Computed values

We ran r2SCAN on Sr$_2$AgGe$_2$ in C2/m and found that its density of states within about 0.4 eV of the Fermi energy is 0.369 states/eV per atom.
When a neutral Sb monovacancy (5-fold site) in Sr$_2$IrRh$_4$Sb$_3$ in P-4m2 (30-atom simulation cell) is calculated with HISS, the density of states within about 0.4 eV of the Fermi energy is 0.434 states/eV per atom.
We ran r2SCAN on Hf at the Zr position (next to 1 N) in Zr$_2$Nb$_2$CN in P4mm (12.5% Hf substitution) and found that its density of states within about 0.4 eV of the Fermi energy is 0.640 states/eV per atom.
We ran PBEsol on a neutral Ag monovacancy (14-fold site) in SrAg$_8$Ga$_4$ in C2/m (26-atom simulation cell) and found that its density of states within about 0.4 eV of the Fermi energy is 0.318 states/eV per atom.
When B2 CoGa in Pm-3m is calculated with BEEF-vdW, the density of states within about 0.4 eV of the Fermi energy is 0.618 states/eV per atom.
When a neutral Mg monovacancy in Ba$_3$MgAg$_3$ in P-1 (28-atom simulation cell) is calculated with r2SCAN+SOC, the density of states within about 0.4 eV of the Fermi energy is 0.681 states/eV per atom.
We ran PBEsol on Cd substituting for Zn in Sc4AgZn in P4/mmm (1 in 4) and found that its density of states within about 0.4 eV of the Fermi energy is 1.396 states/eV per atom.
When L12 Pt3In in Pm-3m is calculated with HSE12, the density of states within about 0.4 eV of the Fermi energy is 0.516 states/eV per atom.
When the neutral Ar interstitial in Ag$_{14}$InSn in P4/mmm (32-atom simulation cell) is calculated with MS-B86bl, the density of states within about 0.4 eV of the Fermi energy is 0.274 states/eV per atom.
When a neutral Cu monovacancy in RuCo$_2$Cu in I-4m2 (36-atom simulation cell) is calculated with r2SCAN, the density of states within about 0.4 eV of the Fermi energy is 0.596 states/eV per atom, the spin polarisation near the Fermi level is -31.74 %, the total magnetization of the cell is 50.85 μB and the maximum atom-resolved spin moment is 2.115 μB.
When a neutral Rh monovacancy (4-fold site) in ScRh$_6$As$_4$ in P-6m2 (33-atom simulation cell) is calculated with HISS, the density of states within about 0.4 eV of the Fermi energy is 0.357 states/eV per atom.
We ran HSE06 on D019 Fe$_3$Sn and found that its density of states within about 0.4 eV of the Fermi energy is 0.336 states/eV per atom, its spin polarisation near the Fermi level is -33.16 % and its maximum atom-resolved spin moment is 3.093 μB. Experimentally, it has an ordered moment of 2.2 μB (for Fe, saturation magnetisation).
We ran MGGAC on a neutral Ni-on-Pd antisite (site 3 of 3) in Pd3NiSi4 in Pm (32-atom cell) and found that its density of states within about 0.4 eV of the Fermi energy is 0.286 states/eV per atom.
When Ga at the Si position in palladium silicide in Fm-3m (1-in-8 replacement) is calculated with PBEsol, the density of states within about 0.4 eV of the Fermi energy is 0.442 states/eV per atom.
When RuNi$_2$Pt$_3$ in Amm2 is calculated with PBEsol, the density of states within about 0.4 eV of the Fermi energy is 1.678 states/eV per atom, the spin polarisation near the Fermi level is -11.90 %, the maximum atom-resolved spin moment is 0.557 μB and the E$_{mix}$ (ref. RuNi$_5$ and RuPt$_5$, both Amm2) is -61.35 meV atom⁻¹.
When SrY$_3$In$_4$ in P4/mmm is calculated with r2SCAN, the density of states within about 0.4 eV of the Fermi energy is 0.541 states/eV per atom.
We ran r2SCAN+SOC on a neutral Sc monovacancy (next to 3 S and 3 Se) in Sc$_4$SeS$_3$ in P6$_3$/mmc (48-atom simulation cell) and found that its density of states within about 0.4 eV of the Fermi energy is 0.442 states/eV per atom.
We ran LDA on a neutral Fe-on-Al antisite in FeAlSi in I4mm (27-atom cell) and found that its density of states within about 0.4 eV of the Fermi energy is 0.448 states/eV per atom, its spin polarisation near the Fermi level is -17.50 %, its total magnetization of the cell is 8.428 μB and its maximum atom-resolved spin moment is 1.571 μB.
When Se at the B position in alpha-molybdenum diboride (6.25% Se substitution) is calculated with HSE06, the density of states within about 0.4 eV of the Fermi energy is 0.198 states/eV per atom.
We ran LDA on Ni$_2$Fe$_2$Co$_3$ in Cm and found that its density of states within about 0.4 eV of the Fermi energy is 1.459 states/eV per atom, its spin polarisation near the Fermi level is -19.17 % and its maximum atom-resolved spin moment is 2.162 μB.
When the neutral O interstitial in Mg$_4$La$_2$IrCu in Amm2 (24-atom simulation cell) is calculated with PBEsol, the density of states within about 0.4 eV of the Fermi energy is 0.559 states/eV per atom.
We ran r2SCAN on a neutral Bi monovacancy in BaCuBi in P-6m2 (24-atom simulation cell) and found that its density of states within about 0.4 eV of the Fermi energy is 0.435 states/eV per atom.
When O substituting for N (site 3 of 4) in Hf3Ti3C2N4 in P4mm (1 in 16) is calculated with vdW-DF2, the density of states within about 0.4 eV of the Fermi energy is 0.300 states/eV per atom.
When Ag at the In position in RuIn$_2$ in P4/mmm (1-in-16 replacement) is calculated with PBEsol, the density of states within about 0.4 eV of the Fermi energy is 0.487 states/eV per atom.